| Crystal | Symmetry | Case | Functional | Remark | Volume [Å³/atom] | expt. |
|---|---|---|---|---|---|---|
| HfSiO$_{4}$ | #187 | +2% isotropic strain within the (10-10) plane | WC | - | 23.6 | unstrained HfSiO4 (I41/amd): volume = 10.73 Å³/atom (diffraction) |
| rock salt CdTe | #225 | -4.5% isotropic strain within the (001) plane | rSCAN | - | 26.9 | unstrained CdTe (F-43m): volume = 34.01 Å³/atom (diffraction) |
| Ga3AlP4 | Amm2 | at 4.5 GPa | PBE+D3 | - | 19.6 | - |
| hexagonal Laves phase Fe$_{2}$Nb | - | - | GGA-PBEsol | doubtful | 12.3 | - |
| 2H-SnS$_{2}$ | - | +1.2% isotropic strain within the (0001) plane | SevenNet-0+D3(BJ) (machine-learned potential) | - | 23.0 | - |
| NaCrO2 | C2/m | at 4.5 GPa | PET-OMat-S+D3(BJ) (machine-learned potential) | - | 10.1 | - |
| SrInVO4 | I4mm | - | r2SCAN meta-GGA | doubtful: the cells may be in different spin or electronic states, so their differences needn't come from the stated change | 13.1 | - |
| InScAl$_{2}$O$_{6}$ (indium scandium aluminum oxide) | #14 | - | PET-MAD-S 1.6 (machine-learned potential) | - | 10.9 | - |
| In$_{3}$Al$_{4}$P$_{3}$As$_{4}$ | #160 | -0.8% strain applied along the [0001] axis | GGA-PBEsol | - | 23.8 | - |
| PdNiSi2 | Pmc21 | +1% biaxial strain in the (100) plane | MACE-MPA-0 (machine-learned potential) | - | 13.4 | - |
| La-Hg compound LaHg$_{2}$ | #191 | -1% isotropic strain within the (0001) plane | PET-OMat-S (machine-learned potential) | - | 26.9 | unstrained LaHg2 (P6/mmm): volume = 25.83 Å³/atom (diffraction) |
| Hf2GeSiO8 | Pm | - | GGA-PBEsol | - | 10.5 | - |
| Sr$_{2}$HfTiO$_{6}$ (strontium hafnium titanium oxide) | #25 | -2.4% isotropic strain within the (001) plane | SevenNet-0 (machine-learned potential) | - | 13.2 | - |
| fcc La | Fm-3m | - | r2SCAN meta-GGA | - | 37.0 | volume = 37.13 Å³/atom (diffraction) |
| Si$_{3}$GeSn$_{2}$ | #119 | at 3 gigapascals | SevenNet-l3i5 (machine-learned potential) | - | 24.5 | - |
| LiBiH$_{6}$ (lithium bismuth hydride) | #148 | - | AM05 | - | 10.6 | - |